Calculations on NiPdSi2 (space group Pmmn) with SevenNet-l3i5 (machine-learned potential) (remark: doubtful: it relaxed to a cell whose proportions differ from the given one's by over 8%) yield a cell volume per atom of 13.0 A^3/atom.

Calculations on a sheet of BSb (two layers, turned 180°, Sb over Sb) with rev-vdW-DF2 (remark: doubtful) yield an electron work function of 4.46 eV.

With MACE-MPA-0 (machine-learned potential), we obtain for NiPd2TiSi4 (space group Pm) a formation energy from the elements of -0.46 eV atom⁻¹.

With DFT-PBEsol, we obtain for MnCo2Ni (space group P3m1) a density of states within about 0.4 eV of the Fermi energy of 1.364 states/eV per atom, a spin polarization near the Fermi level of -12.42 % and a largest local spin magnetic moment μ_spin of 1.556 μB.

Calculations on a free-standing 2D crystal of stannic selenide with HSE06@PBE yield an E_vac − E_CBM of 5.03 eV.

Calculations on a free-standing 2D crystal of BiSbSeTe2 (parallel bilayer, Te-on-Se stacking) with DFT (LDA) (remark: doubtful) yield an E_vac − E_CBM of 4.75 eV.

With PBE+SOC, we obtain for a free-standing 2D crystal of MoSeTe (bilayer, one layer rotated by 180°, Te directly above Mo) (remark: doubtful) an ionisation energy of 5.39 eV.

Calculations on BiMg2Li2As (space group P21/m) (superlattice with a 2 + 2 repeat) with PET-OMat-S (machine-learned potential) yield a formation energy from the elements of -0.50 eV atom⁻¹.

With PET-OMAD-S (machine-learned potential), we obtain for Li3PSe2S2 (space group P-42m) (2 + 2 superlattice) a G_VRH of 10.46 GPa, an aggregate Young's modulus Y (VRH) of 28.25 GPa, a Poisson's ratio νH in the Hill approximation of 0.351, a polycrystalline longitudinal sound velocity of 4.073 km s⁻¹, a vt (polycrystal) of 1.953 km s⁻¹ and a Debye temperature ΘD from the average sound velocity of 238.0 K.

With rev-vdW-DF2, we obtain for a sheet of MoTe2 (two layers, turned 180°, Te over a hollow) an adhesion energy between the two layers of 0.299 J/m².

Calculations on LaScTa2O8 (space group I-4) with DFT-PBEsol yield a directional harmonic mean hole mass ⟨1/mh*⟩⁻¹ of 1.729 m_e.

With DFT (LDA), we obtain for a free-standing 2D crystal of Pt2SeTe (remark: doubtful) an electron work function of 4.82 eV.

Calculations on SnCu4Mg2Si (space group P-3m1) (superlattice with a 2 + 2 repeat) with SCAN yield a calculated VBM–CBM gap of 0.00 eV.

Calculations on VTaCN (space group Pmm2) (superlattice with a 2 + 2 repeat) with DFT-PBEsol yield a formation energy from the elements of -0.74 eV atom⁻¹.

With WC, we obtain for GaBP2 (space group P3m1) (remark: doubtful: the gap is so narrow that the bands may be inverted) an average electron effective mass of 0.32 m_e.

With MACE-MPA-0 (machine-learned potential), we obtain for In2NSb (space group P-4m2) (remark: doubtful: it relaxed to a cell whose proportions differ from the given one's by over 8%) a formation energy from the elements of 0.19 eV atom⁻¹.

With PET-MAD-S 1.6 (machine-learned potential), we obtain for Zr2CN (space group C2/m) a formation energy from the elements of -1.58 eV atom⁻¹.

With MACE-MPA-0 (machine-learned potential), we obtain for Cd2Pb2SSeTe2 (space group Pm) (1 + 1 superlattice) a G_VRH of 8.42 GPa, an aggregate Young's modulus Y (VRH) of 20.96 GPa and a highest phonon frequency at q = 0 for the cell used in the calculation of 252.5 cm⁻¹.

With DFT-PBEsol, we obtain for CdZnO2 (space group P4/mmm) a lattice constant a of 3.205 Å, a c of 4.518 Å, a ρ_calc of 7.505 g/cm^3, an average nearest-neighbor distance of 2.259 Å and an average distance from Zn to its 6 nearest neighbors of 2.264 Å.

Calculations on Pd2Ni2SiGe3 (space group Pm) (superlattice with a 2 + 2 repeat) with SCAN (remark: doubtful: it includes the strain energy of another functional's geometry) yield a formation energy from the elements of -0.45 eV atom⁻¹.

Calculations on a free-standing 2D crystal of gallium monoselenide (180°-twisted bilayer with Se in the hollow position) with DFT (LDA) yield an ionisation energy of 5.61 eV.

Calculations on NbZrCaBaO6 (space group Amm2) (superlattice with a 2 + 2 repeat) with DFT-PBEsol yield a formation energy from the elements of -3.14 eV atom⁻¹.

Calculations on PtPdGe2 (space group P21/c) (superlattice with a 2 + 2 repeat) with DFT-PBE yield a ρ_calc of 11.10 g/cm^3, an average nearest-neighbor distance of 2.514 Å, a lattice constant a of 7.360 Å, a b of 6.246 Å, a c of 5.818 Å and a conventional unit cell angle β of 90.09 degrees.

With DFT-PBE, we obtain for aluminium orthovanadate (space group P63mc) a lattice constant a of 5.672 Å, a c of 9.249 Å, a ρ_calc of 1.829 g/cm^3, an average nearest-neighbor distance of 1.720 Å and an average distance from V to its 4 nearest neighbors of 1.712 Å.

Calculations on MoZr2HfC2N2 (space group Cm) (superlattice with a 1 + 1 repeat) with DFT-r2SCAN yield a cell volume per atom of 12.4 A^3/atom.

Calculations on AuAgNaAs (space group Amm2) (superlattice with a 1 + 1 repeat) with PET-OMAD-S (machine-learned potential) yield a cell volume per atom of 19.4 A^3/atom.

Calculations on a free-standing 2D crystal of gallium monosulfide with PBE+D3(BJ) yield a calculated VBM–CBM gap of 2.55 eV.

With r2SCAN+rVV10, we obtain for a sheet of SnBiSbTe4 (two layers, turned 180°, Te over Bi) (remark: doubtful) an E_vac − E_CBM of 4.51 eV.

Calculations on a free-standing 2D crystal of GaInSe2 (parallel bilayer, Se-on-In stacking) with r2SCAN+rVV10 (remark: doubtful) yield an ionisation energy of 6.07 eV.

Calculations on Cd2SeTe (space group P3m1) with DFT-PBEsol yield a cell volume per atom of 30.9 A^3/atom.

Calculations on TiHf (space group P-3m1) (superlattice with a 2 + 2 repeat) with SCAN yield a density of states within about 0.4 eV of the Fermi energy of 0.990 states/eV per atom.

With MACE-MPA-0+D3(BJ) (machine-learned potential), we obtain for Sr2CuO2Br (space group R-3m) a cell volume per atom of 22.0 A^3/atom. Experiment gives it a volume of 22.21 Å³/atom (diffraction).